Calculated properties

We ran optB88-vdW on Cu2GaAlO4 (P-3m1) (+1.6% biaxial strain in the (0001) plane) and found that its volume is 11 Å³/atom.
We ran DFT-r2SCAN on BaGe4O9 (P321) ((11-20) plane strained biaxially by +0.8%) and found that its lowest optical phonon at the zone centre (negative if imaginary) is 50.43 cm⁻¹, its mean electronic relative permittivity is 3.236 and its long-wavelength refractive index (mean over directions) is 1.799. In experiments on unstrained BaGe4O9 (P321), the refractive index is 1.797 (at 589 nm, in the basal plane, polarizing microscope).
We ran DFT-PBEsol on CuPt4Ag3 (P3m1) and found that its density is 16.00 g/cm³, its mean distance to the nearest neighbour is 2.710 Å, its lattice constant a is 2.751 Å, its lattice constant c is 18.50 Å and its mean distance from the Cu site to its 12 nearest neighbours is 2.703 Å.
We ran DFT-r2SCAN on Rb2MgMnF6 (Fm-3m) (FM ordering) and found that its formation energy is -3.3 eV/atom.
We ran DFT-PBEsol on Sr2NiReO6 (I4/m) (remark: doubtful) and found that its volume is 12 Å³/atom. As measured, Sr2NiReO6 (I4/m) has a volume of 12.17 Å³/atom (diffraction).
We ran DFT-r2SCAN on TiMoCN (R3m) (fixed TiZrCN cell) and found that its mean distance to the nearest neighbour is 2.199 Å and its mean distance from the Mo site to its 6 nearest neighbours is 2.263 Å.
When MoO3-II (P21/m) (-1.5% uniaxial deformation along [100]) is calculated with r2SCAN+rVV10, the volume is 12 Å³/atom. Experimentally, unstrained MoO3 (Pnma) has a volume of 12.69 Å³/atom (diffraction).
When Hf2Pt2SSe7 (P3m1) is calculated with vdW-DF3-opt2, the density of states within about 0.4 eV of the Fermi level is 0.187 states/eV per atom.
We ran DFT-PBEsol on 2H-CuCrO2 ((0001) plane strained biaxially by -1.5%) and found that its lattice constant a is 2.920 Å, its lattice constant c is 11.41 Å, its density is 5.816 g/cm³, its mean distance to the nearest neighbour is 1.871 Å, its shortest distance from Cr to its first shell of neighbours is 1.967 Å and its longest distance from Cr to its first shell of neighbours is 1.967 Å. In experiments on unstrained CuCrO2 (P63/mmc), a = 2.974, c = 11.4 Å (diffraction).
When SbTaO4 (Cmc21) is calculated with DFT-r2SCAN, the density is 7.343 g/cm³, the mean distance to the nearest neighbour is 1.958 Å, the lattice constant a is 3.929 Å, the lattice constant b is 14.72 Å, the lattice constant c is 5.735 Å and the mean distance from the Ta site to its 6 nearest neighbours is 1.996 Å. Measurements on SbTaO4 (stibiotantalite, Pna21) find a density of 7.46 g/cm³.
We ran DFT-r2SCAN on Zn2LaBiO6 (R-3) (remark: doubtful) and found that its hole mass (harmonic mean over directions) is 1.547 m_e.
We ran DFT-r2SCAN on Ni6CoSi7 (P4/mmm) (-1.5% biaxial strain in the (100) plane) and found that its lattice constant c is 19.47 Å, its density is 6.649 g/cm³, its mean distance to the nearest neighbour is 2.402 Å, its shortest distance from Ni to its first shell of neighbours is 2.394 Å, its longest distance from Ni to its first shell of neighbours is 2.440 Å and its strain normal to the (100) plane is 2.919 %.
We ran RPA@PBEsol on D022-TiNi3 (remark: doubtful: it includes the strain energy of another functional's geometry) and found that its formation energy is -0.4 eV/atom. As measured, TiNi3 (P63/mmc) has a formation enthalpy of -140.3 kJ/mol.
When RbAu2PSe4 (I222) ((001) plane strained biaxially by +0.75%) is calculated with DFT-r2SCAN, the hole mass (harmonic mean over directions) is 0.650 m_e, the energy relative to the unstrained cell is 0.474 meV/atom and the mean in-plane stress, positive in tension is 0.341 GPa.
We ran DFT-HSE06 on BaMgYTaO6 (F-43m) and found that its mean electron effective mass is 0.69 m_e.
When Bi4Te3 (R-3m) (fixed Sb4Te3 cell) is calculated with r2SCAN+D3(BJ), the mean distance to the nearest neighbour is 3.042 Å and the mean distance from the Bi site to its first shell of neighbours is 3.073 Å.
When TiCu3Al2 (P63/mmc) is calculated with SevenNet-0 (machine-learned potential), the shear modulus (Hill average) is 14.12 GPa, the Young's modulus (Hill average) is 40.83 GPa, the elastic constant C11 is 174.1 GPa, the elastic constant C12 is 148.7 GPa, the elastic constant C13 is 93.79 GPa and the elastic constant C33 is 144.8 GPa.
When TiSnTaS6 (P3m1) (+1% uniaxial deformation along [11-20]) is calculated with rVV10, the density of states within about 0.2 eV of the Fermi level is 0.348 states/eV per atom, the energy relative to the unstrained cell is 0.824 meV/atom and the uniaxial stress, positive in tension is 1.224 GPa.
We ran PBEsol+SOC on CePdAs2 (P4/nmm) and found that its density of states within about 0.2 eV of the Fermi level is 0.971 states/eV per atom.
We ran PET-OMat-S (machine-learned potential) on PtTe2 (P-3m1) (-1% biaxial strain in the (0001) plane) and found that its energy relative to the unstrained cell is 2.266 meV/atom and its mean in-plane stress, positive in tension is -1.381 GPa.
When TaAlGe (I4mm) is calculated with SCAN, the formation energy is -0.1 eV/atom.
We ran HISS on TiRhCoIn (I-4m2) and found that its computed band gap is 0.0 eV.
We ran HLE17 on ZrIrCuAl (F-43m) and found that its density of states within about 0.4 eV of the Fermi level is 0.687 states/eV per atom.
When Mn3Co2PtNi2 (Fmm2) is calculated with DFT-PBEsol (remark: doubtful), the formation energy is 0.0 eV/atom.